rock-salt GaAs was studied in DFT-LDA, where its V/N equals 18.3 Å3/atom. In experiments on GaAs (F-43m), the volume is 22.59 Å³/atom (diffraction).
Within PET-MAD-S 1.6 (machine-learned potential), CaGeMoO6 (space group P312) is found to have a V/N of 12.3 Å3/atom.
Os₄Cu₃CaO₁₂ (space group Im-3) was studied in DFT (PBE), where its V/N equals 10.7 Å3/atom.
Within r2SCAN meta-GGA, Al₄W (space group Cm) (+1% [001] uniaxial strain) is found to have a V/N of 15.9 Å3/atom.
Within DFT (PBEsol), RuTiBa₂O₆ (space group Pmm2) is found to have a V/N of 12.6 Å3/atom.
Within SevenNet-0 (machine-learned potential), SnGeSi2O8 (space group Imm2) (at 10 GPa) is found to have a V/N of 9.1 Å3/atom.
AgCu7O4 (space group C2/m) (+4.5% biaxial strain in the (001) plane) was studied in DFT (PBE), where its V/N equals 13.9 Å3/atom.
In₃AlPAs₃ (space group Pm) (at 3 GPa) was studied in DFT (PBE), where its V/N equals 25.7 Å3/atom.
Within DFT (PBEsol), AuMn (space group R-3m) (remark: not the ground state) is found to have a V/N of 16.1 Å3/atom.
Within PET-OMAD-S (machine-learned potential), KAuBrI (space group R3m) (at 1.5 GPa) is found to have a V/N of 30.0 Å3/atom.
Within DFT (PBE), ordered MgS₀.₅Se₀.₅ (space group R3m) is found to have a V/N of 24.9 Å3/atom.
Within DFT (PBEsol), SnCdSe₂ (space group P-6m2) is found to have a V/N of 29.4 Å3/atom.
InGaO2 (space group P4mm) was studied in PBE+D3(BJ), where its V/N equals 15.3 Å3/atom.
Within DFT-LDA, Ga4AlP5 (space group R3m) (-2.25% biaxial strain in the (0001) plane) is found to have a V/N of 19.1 Å3/atom.
Within DFT (PBE), Na4AlVO6 (space group F222) is found to have a V/N of 10.6 Å3/atom.
Within MACE-MPA-0+D3(BJ) (machine-learned potential), ZrHf₂S₅Se (space group P3m1) (+1.5% biaxial strain parallel to (0001)) is found to have a V/N of 22.7 Å3/atom.
ScN (space group P6₃/mmc) (-1.5% biaxial strain parallel to (0001)) was studied in optB88-vdW, where its V/N equals 13.2 Å3/atom. Experiment gives unstrained ScN (Fm-3m) a volume of 10.94 Å³/atom (diffraction).
monoclinic WO3 (space group P21/c) (+0.8% biaxial strain in the (001) plane) was studied in PET-OMat-S (machine-learned potential) (remark: doubtful), where its V/N equals 14.5 Å3/atom. Experiment gives unstrained WO3 (P21/c) a volume of 13.22 Å³/atom (diffraction).
Within DFT (PBEsol), Sr₄As₂O (space group I4/mmm) is found to have a V/N of 26.9 Å3/atom.
ordered Ba₀.₇₅Sr₀.₂₅Si₂ (space group Cmmm) (+0.8% biaxial strain parallel to (001)) was studied in DFT (PBEsol), where its V/N equals 24.2 Å3/atom.
Within GFN1-xTB (tight binding), ReMo₂WS₈ (space group Pmm2) (+3% [100] uniaxial strain) (remark: doubtful: it relaxed to a cell whose proportions differ from the given one's by over 8%) is found to have a V/N of 17.7 Å3/atom.
Within DFT (PBE), AlScO₃ (space group C2/c) is found to have a V/N of 9.7 Å3/atom. In experiments on AlScO3 (Pnma), the volume is 9.30 Å³/atom (293 K, diffraction).
AlGaNSb (space group Pmm2) was studied in DFT (PBE), where its V/N equals 19.1 Å3/atom.
Within DFT (PBE), Pt₃NiSi₄ (space group Pm) (+2.4% biaxial strain parallel to (001)) is found to have a V/N of 15.0 Å3/atom.
TiSi (space group Cmmm) (-1.2% biaxial strain parallel to (100)) was studied in DFT (PBEsol), where its V/N equals 14.0 Å3/atom.
cristobalite-type BPO4 (space group I-4) was studied in PET-MAD-S 1.6 (machine-learned potential), where its V/N equals 10.6 Å3/atom. As measured, it has a volume of 10.38 Å³/atom (diffraction).
AlGa₃In₂Sb₆ (space group P3m1) was studied in r2SCAN meta-GGA, where its V/N equals 31.1 Å3/atom.
Sc2AlP3 (space group Immm) was studied in PET-OMat-S (machine-learned potential), where its V/N equals 18.1 Å3/atom.
1T-TaSe₂ (space group P-3m1) (-2% biaxial strain parallel to (0001)) was studied in DFT-LDA, where its V/N equals 19.8 Å3/atom. Measurements on unstrained TaSe2 (P63/mmc) find a volume of 21.75 Å³/atom (diffraction).
Al₃InNAs₃ (space group Cm) was studied in DFT (PBEsol), where its V/N equals 20.1 Å3/atom.
NbRuBa₂O₆ (space group P4/mmm) (at 1.5 GPa) was studied in r2SCAN meta-GGA (remark: doubtful), where its V/N equals 13.3 Å3/atom.
Within PET-OMat-S (machine-learned potential), Pb₃STe₂ (space group Cmmm) is found to have a V/N of 32.9 Å3/atom.